When L21 Ru2MnGa is calculated with r²SCAN+D3, the E_f is -0.35 eV per atom. When vanadium oxymonochloride (Pmmn) (structure optimized with r2SCAN+rVV10+U) is calculated with PBE0, the calculated E_g is 3.82 eV. Experiment gives VOCl (Pmmn) a band gap of 2.0 eV. We ran MS2 on alpha-sodium vanadium trioxide (C2/c) and found that its calculated E_g is 3.55 eV. Measurements on NaVO3 (C2/c) find a band gap of 3.1 eV (powder, 295 K, diffuse reflectance). When pyrophanite (manganese metatitanate) is calculated with revPBE (remark: without LO-TO splitting), the highest Γ-point phonon frequency is 623 cm⁻¹. As measured, it has a highest zone-centre phonon of 684 cm⁻¹ (ilmenite, ceramic, 300 K, Raman spectroscopy). We ran hybrid DFT (HSE06) on rock-salt BaSe (Fm-3m) and found that its bulk modulus B is 38 GPa. Experiment gives it a bulk modulus of 41.5 GPa. We ran LAK on chalcopyrite-type zinc tin diphosphide and found that its calculated E_g is 1.45 eV. Measurements on it find a band gap of 1.45 eV (chalcopyrite). When barium holmium zinc oxide (BaHo2ZnO5) (Pnma) is calculated with revPBE+D3, the high-frequency dielectric constant ε_∞ is 4.52. When B20 MnSi (P213) is calculated with DFT (r2SCAN), the mean atomic volume is 11.8 Å³ per atom. Measurements on it find a volume of 11.82 Å³/atom (diffraction). We ran optB86b-vdW on lead hafnium oxide (Pbam) and found that its calculated direct band gap is 2.67 eV. Experimentally, it has a band gap of 3.4 eV (perovskite, optical measurement). We ran r²SCANh on orthorhombic dicobalt silicide (remark: in its own antiferromagnetic order) and found that its magnetization M is 0.00 μ_B/atom. We ran DFT (r2SCAN) on NiAs-type AuSn and found that its a is 4.355 angstrom and its c lattice constant is 5.602 angstrom. Experimentally, AuSn (P63/mmc) has a = 4.322, c = 5.523 Å (NiAs type, 298 K). When hcp hafnium metal is calculated with revTPSS, the isotropic shear modulus is 59.3 GPa, the polycrystalline Young's modulus E is 152 GPa, the isotropic Poisson ratio ν is 0.281, the second-order elastic constant C11 is 195 GPa, the second-order elastic constant C12 is 75.6 GPa and the second-order elastic constant C13 is 72.2 GPa. In experiments on it, the shear modulus is 55.8 GPa (polycrystal, 293 K), the Young's modulus is 138 GPa (hexagonal, 298 K), the Poisson's ratio is 0.26 (hcp), the C11 is 181.1 GPa (single crystal, 300 K), the C12 is 77.2 GPa (single crystal, 298 K) and the C13 is 66.1 GPa (single crystal, 300 K). When Ca2Mg5Si8O22(OH)2 (C2/m) is calculated with B3LYP, the calculated E_g is 7.08 eV. When caustic potash (P2_1/c) is calculated with vdW-DF3-opt2, the E_f is -1.45 eV per atom. Measurements on KOH (P21/m) find a formation enthalpy of -424.8 kJ/mol (298 K). We ran PBE+D3 on T′-neodymium copper oxide and found that its a is 3.953 angstrom and its c lattice constant is 12.249 angstrom. Measurements on it find a = 3.94 Å. We ran vdW-DF3-opt2 on iron dibromide (P-3m1) and found that its E_f is -0.42 eV per atom. Measurements on FeBr2 (P-3m1) find a formation enthalpy of -0.863 eV/atom (298 K). When ferroelectric LiTaO3 (R3c) (on the r2SCAN structure) is calculated with QSGW, the calculated E_g is 7.09 eV. When it is measured, the band gap is 4.5 eV (UV absorption edge). We ran revPBE on LiGaSe2 (Pna21) and found that its E_f is -0.89 eV per atom. When Mo2C (Pbcn) is calculated with revTPSS, the a is 4.727 angstrom, the lattice constant b is 6.018 angstrom and the c lattice constant is 5.183 angstrom. When it is measured, a = 4.733, b = 6.029, c = 5.205 Å (orthorhombic beta phase, 300 K, Pbcn setting, powder XRD, on the paper's own axes). We ran SCAN on β-lithium metagallate and found that its a is 5.386 angstrom, its lattice constant b is 6.348 angstrom and its c lattice constant is 5.001 angstrom. Experimentally, LiGaO2 (Pna21) has a = 5.406, b = 6.38, c = 5.013 Å (beta, orthorhombic, Pna2_1 setting, X-ray powder diffraction, on the paper's own axes). When C15 HfZn2 is calculated with B3LYP, the spin moment at the Hf site is 0.57 Bohr magnetons. When C15 RbBi2 is calculated with r²SCAN+D4, the longitudinal wave velocity v_l is 2.47 km/s, the v_T is 1.17 km/s and the T_D is 118 K. In the lab, it shows a Debye temperature of 127 K (single crystal, calorimetric, low-temperature specific heat). We ran r²SCAN+D3 on YGa2 intermetallic (P6/mmm) and found that its mean atomic volume is 20.5 Å³ per atom. Measurements on it find a volume of 21.10 Å³/atom (diffraction). When Cs2W3O9(TeO3) (P6_3) is calculated with DFT-PBE, the E_f is -2.03 eV per atom. We ran DFT (LDA) on manganese niobium oxide (Mn4Nb2O9) (P-3c1) and found that its a is 5.117 angstrom and its c lattice constant is 14.129 angstrom. Measurements on Mn4Nb2O9 (P-3c1) find a = 5.335, c = 14.32 Å (Nb2Mn4O9 type). When rock-salt CaO (Fm-3m) is calculated with optB86b-vdW (remark: without LO-TO splitting), the highest Γ-point phonon frequency is 280 cm⁻¹. When it is measured, the highest zone-centre phonon is 311 cm⁻¹. We ran HSEsol on europium iridium germanide (EuIrGe3) (I4mm) and found that its E_f is -0.66 eV per atom. When C15 LuRh2 (Fd-3m) is calculated with rev-vdW-DF2, the magnetization M is 0.00 μ_B/atom. When siderite (iron(II) carbonate) (R-3c) is calculated with r²SCAN+D4, the mean atomic volume is 9.6 Å³ per atom. Measurements on it find a volume of 9.76 Å³/atom (diffraction). When MnPd intermetallic (Pm-3m) is calculated with vdW-DF-cx (remark: in its own antiferromagnetic order), the magnetization M is 0.00 μ_B/atom. We ran revPBE+D3 on ceria (ceric oxide) (Fm-3m) and found that its second-order elastic constant C33 is 338 GPa, its second-order elastic constant C44 is 52.0 GPa and its second-order elastic constant C66 is 52.0 GPa. As measured, it has a C44 of 60 GPa (fluorite, single crystal, 298 K). We ran DFT (r2SCAN) on praseodymium scandium oxide (Pnma) (remark: 4f levels left out) and found that its calculated E_g is 4.87 eV. As measured, it has a band gap of 4.74 eV.